Simulation summary

Within LAK, PbBiFeTiO6 (space group Imm2) (-1% biaxial strain in the (100) plane) is found to have a net magnetization of 0.50 μ_B/atom. Within DFT (r2SCAN), Ga3Fe (space group No. 136) (biaxial ε∥ = -1%, (001) plane) is found to have a length of lattice vector a of 6.125 Å, a c-axis length of 6.552 Å, a density of 7.162 g/cc, a mean nearest-neighbor separation of 2.340 Å, a distance from iron to the closest atom in its first coordination shell of 2.311 Å and a longest Fe–X distance (X = first-shell neighbor) of 2.719 Å. As measured, unstrained Ga3Fe (P42/mnm) has a = 6.265, c = 6.559 Å (295 K, X-ray powder diffraction). AlB7N8 (space group No. 8) was studied in r²SCAN+D3(BJ), where its distance from boron to the closest atom in its first coordination shell equals 1.387 Å and its longest B–X distance (X = first-shell neighbor) equals 1.505 Å. Pt4SiGe3 (space group Pm) was studied in DFT (PBEsol), where its density of electronic states g(E) within roughly 0.2 eV on either side of the Fermi level equals 0.459 states/eV per atom. Within DFT (LDA), MnZnTe2 (space group No. 164) (remark: not the ground state) is found to have a heat of formation of -0.04 eV atom⁻¹. HfZr3O8 (space group Pmm2) was studied in PET-OMAD-S+D3(BJ) (machine-learned potential), where its V/N equals 10.8 Å³ per atom. gamma-Si3N4 was studied in DFT (PBEsol), where its relative energy vs. the P63/m polymorph equals 77.69 meV per atom. PtCrSe2 (space group No. 164) was studied in MACE-MPA-0 (machine-learned potential), where its C11 equals 91.33 GPa, its C12 equals 114.2 GPa, its C13 equals 64.58 GPa, its C33 equals 172.8 GPa and its C44 equals -54.07 GPa. Within DFT (r2SCAN), CsO3Cl (space group Pnma) (+3.6% biaxial strain in the (001) plane) is found to have a calculated lowest direct bandgap of 6.140 eV. Within MACE-MPA-0 (machine-learned potential), CoSb2 (space group Pnnm) (-3% biaxial strain in the (010) plane, other dimensions held) is found to have a strain energy per atom of 28.63 meV per atom and an average in-plane stress (tensile positive) of -7.863 GPa. FeNi (space group Pm-3m) was studied in DFT (PBEsol), where its heat of formation equals 0.11 eV atom⁻¹. Within MACE-MPA-0 (machine-learned potential), Ni2CoTeO6 (space group No. 146) is found to have a V/N of 11.0 Å³ per atom.